Simulation summary

[r2SCAN+D3(BJ)] ScBiSb2S3Te3 (Pm): median photon energy of the optical transitions = 2.747 eV
[sX-LDA] HfZr2STe5 (Cm), +1% biaxial strain in the (001) plane: calculated VBM–CBM gap = 0.00 eV
[HSE06] Ca4SbBr5 (C2/m): volumetric mass density = 3.303 g/cm3, mean distance to the closest neighbouring atom = 2.970 angstrom, a-axis lattice constant = 18.72 angstrom, unit-cell parameter b = 4.378 angstrom, c = 8.639 angstrom, conventional unit-cell parameter β = 104.6 degrees
[PET-OMAD-S (machine-learned potential)] Cu2HgSiS2Te2 (Fmm2) (remark: without LO-TO splitting): highest Γ-point phonon frequency = 440 cm⁻¹
[r2SCAN] Sr3Cr2O8 (R-3m): V/N = 13.9 Å3/atom [expt.: volume 13.89 Å³/atom (diffraction)]
[N12] BaCu2TiS4 (I222) (remark: doubtful): mean electronic dielectric constant ε_∞ = 7.256, long-wavelength index of refraction (isotropic average) = 2.694
[SevenNet-0 (machine-learned potential)] NbNi2Si (Fm-3m): ΔH_f = -0.37 eV atom⁻¹
[MS-B86bl] SrO2 (C2/c): calculated VBM–CBM gap = 3.69 eV
[PBEsol] Cu2NiSn (R3m): V/N = 13.3 Å3/atom [expt.: Cu2NiSn (Fm-3m): volume 13.26 Å³/atom (diffraction)]
[MACE-MPA-0+D3(BJ) (machine-learned potential)] Au2HgGeS4 (Pmn21): bulk modulus B_0 = 40 GPa
[r2SCAN-L] BaVSe3 (Pm-3m): DOS within ~0.2 eV of E_F = 1.097 states/eV per atom, spin polarization around the Fermi energy = 79.49 %, maximum site-projected spin moment = 1.462 μ_B
[r2SCAN] MgZn3Se3Te (R3m): average electron effective mass = 0.15 m_0
[HSE06] Y2Si2O7 (Fd-3m), +1% uniaxial strain along [110]: calculated minimum direct band gap = 6.755 eV
[MS2] AgCuCl6 (R-3), at 4.5 GPa: calculated VBM–CBM gap = 0.00 eV
[SevenNet-0 (machine-learned potential)] MoB3 (R-3m): Voigt–Reuss–Hill shear modulus = 109.8 GPa, Young's modulus E in the Hill approximation = 290.5 GPa, elastic tensor component C11 = 465.9 GPa, elastic tensor component C12 = 233.4 GPa, elastic tensor component C13 = 187.2 GPa, elastic tensor component C33 = 356.9 GPa
[PBEsol+D3(BJ)] rock-salt ZnO (Fm-3m), -1.5% uniaxial strain along [111]: elastic strain energy = 1.531 meV per atom, σ_uniaxial (tensile > 0) = -3.296 GPa
[PET-OMat-S (machine-learned potential)] Cs2NaCoC6N6 (Fm-3m): Voigt–Reuss–Hill shear modulus = 8.86 GPa, Young's modulus E in the Hill approximation = 23.42 GPa, elastic tensor component C11 = 46.17 GPa, elastic tensor component C12 = 9.81 GPa, elastic tensor component C44 = 5.23 GPa, Voigt-Reuss-Hill Poisson ratio ν_VRH = 0.322
[N12-SX] CaTiO3 (P4/mbm): onset of the high-absorption region (α ≥ 10/μm) = 4.175 eV, R(589 nm) = 15.46 %, real part of the complex refractive index at 589 nm = 2.296, imaginary part of the refractive index at 589 nm = 0.000, real part of the complex refractive index at 193 nm = 1.752, imaginary part of the refractive index at 193 nm = 1.541 [expt.: CaTiO3 (perovskite, Pnma): refractive index 2.34 (mean index)]
[PET-OMat-S (machine-learned potential)] ordered Mg0.5Cd0.5Se (C2/m): V/N = 22.4 Å3/atom
[SevenNet-0 (machine-learned potential)] LiY2OsO6 (P21/c): ΔH_f = -2.49 eV atom⁻¹
[HSEsol] WRh3 (P63/mmc): V/N = 13.5 Å3/atom [expt.: volume 14.00 Å³/atom (diffraction)]
[PET-MAD-S 1.6 (machine-learned potential)] Cu2HgPbS4 (I-42m): ΔH_f = -0.31 eV atom⁻¹
[r2SCAN] RbMgBiCl6 (P312), at 1.5 GPa: median photon energy of the optical transitions = 9.166 eV
[r2SCAN] Ru2CoPt4Ag (P4/mmm): ΔH_f = 0.10 eV atom⁻¹